Computed values

Q: What does HSE06@PBE give for the (110) face of NaS2 (I-42d) (3.4 Å thick)?
A: The ionisation energy is 6.0 eV.

Task: estimate the PBE+rVV10L result for a substitutional Se impurity at the N site (Se_N) (next to 2 Hf and 4 Ti) in Hf3TiC2N2 (P4mm) (1-in-8 replacement) (remark: doubtful: it includes the strain energy of another functional's geometry).
Answer: substitution energy 2.9 eV

Q: What does PBEsol give for the (11-20) face of GaBN2 (R3m) (8.6 Å thick)?
A: The ionisation energy is 5.3 eV.

Task: estimate the LAK result for a substitutional Bi impurity at the Ti site (Bi_Ti) in MgB2TiO6 (R-3) (1-in-4 replacement).
Answer: calculated width of the largest electronic gap close to E_F 1.522 eV and calculated E_gap (HOMO-LUMO) 0.508 eV

As measured, NiSi (Pnma) has a = 5.182, b = 3.334, c = 5.619 Å (powder X-ray diffraction, on the paper's own axes) and a density of 5.927 g/cm³ (X-ray).
Task: estimate the PBE result for MnP-type NiSi (Pnma).
Answer: lattice constant a 5.143 Å, unit cell dimension b 3.392 Å, cell parameter along the c axis 5.601 Å, mass per unit volume 5.899 g/cm^3, mean distance to the closest neighbouring atom 2.287 Å and minimum distance between any two atoms 2.287 Å

Task: estimate the r2SCAN result for the (001) surface of CuAuSn (I4/mmm) (12.8 Å film).
Answer: WF 4.6 eV

Task: estimate the PBE result for neutral O in an interstitial position (O_i) in CaAu5 (F-43m) (24-atom cell, Ca-rich growth conditions) (remark: doubtful: it includes the strain energy of another functional's geometry).
Answer: defect formation energy 0.1 eV

Q: What does PBE+D3(BJ) give for LaYI6 (R3) (remark: doubtful)?
A: The effective mass of electrons is 2.29 m₀.

Q: What does PBEsol give for MgCr2Se4 (Fd-3m)?
A: The maximum site-projected spin moment is 2.829 μB.

Task: estimate the MACE-MPA-0 (machine-learned potential) result for neutral Se on the Mo site (Se_Mo) in NbMoSe4 (Cm) (36-atom host supercell, chemical potentials taken from the elemental phases) (remark: doubtful: it includes the strain energy of another functional's geometry).
Answer: defect formation energy 3.7 eV

Q: What does HSE06@PBE give for an isolated sheet of SnGeSe2 (Pmc2_1) (3-layer stack) (remark: doubtful)?
A: The ionisation energy is 5.0 eV.

Q: What does PBE+D3(BJ) give for AsNbO4 (Pmn2_1)?
A: The lattice constant a is 3.933 Å, the unit cell dimension b is 7.262 Å, the cell parameter along the c axis is 6.237 Å, the mass per unit volume is 4.322 g/cm^3, the mean distance to the closest neighbouring atom is 1.853 Å and the mean As–neighbor distance (4 nearest neighbors) is 1.968 Å.